Computed values

Compound  Space group  Case  measured  Theory  Remark  Highest zone-center phonon frequency [cm-1]
BaCuSnZn  R3m  -  -  SevenNet-0 (machine-learned potential)  without LO-TO splitting  149
ilmenite-type sodium manganese trichloride  -  -  -  SevenNet-l3i5 (machine-learned potential)  without LO-TO splitting  237
CaZr2Ir2  I4/mmm  -  -  DFT-PBEsol  without LO-TO splitting  238
Al4As4GaSb  Imm2  at 6 gigapascals  -  DFT (r2SCAN)  without LO-TO splitting  400
CdHgSeTe  Pm  -  -  MACE-MPA-0 (machine-learned potential)  without LO-TO splitting  160
Ag3Pt  Pm-3m  -  -  PET-OMAD-S (machine-learned potential)  without LO-TO splitting  188
HfLi2Se5Sr2  C2/m  -  -  DFT (r2SCAN)  without LO-TO splitting  415
Hg2Ge2Bi3As  C2  -  -  PET-OMat-S (machine-learned potential)  without LO-TO splitting  212
yttrium niobate  P2/c  -2.4% [100] uniaxial strain  unstrained YNbO4 (M fergusonite (monoclinic), C2/c): highest zone-centre phonon = 832 cm⁻¹ (Raman-active modes only, Raman spectroscopy)  DFT (r2SCAN)  without LO-TO splitting  815
AsGaInSb  Pmm2  -1.5% [100] uniaxial strain  -  MACE-MPA-0+D3(BJ) (machine-learned potential)  without LO-TO splitting  236
L12 NbRu3  Pm-3m  +2% [001] uniaxial strain  -  DFT-PBEsol  without LO-TO splitting  210
Ag4Ba3Se6Sr  Cm  (100) in-plane biaxial strain of -1.5%, no out-of-plane cell relaxation  -  PET-OMat-S (machine-learned potential)  without LO-TO splitting  171
La4O12Ti3  R-3  biaxially strained by +0.75% in the (0001) plane  -  DFT (r2SCAN)  without LO-TO splitting  743
rhombohedral Bi2Te3  R-3m  -3.6% uniaxial strain along [1-100], other dimensions held  unstrained Bi2Te3 (rhombohedral tetradymite-type, R-3m): highest zone-centre phonon = 138.7 cm⁻¹ (single crystal, 15 K, polarized Raman)  rVV10  without LO-TO splitting  139
hcp elemental silver  P6_3/mmc  +4.5% [0001]/[11-20] shear strain  -  SCC-DFTB (tight binding)  without LO-TO splitting  107
Ta2Si  I4/mcm  -2.4% biaxial strain in the (110) plane  -  DFT-PBEsol  without LO-TO splitting  482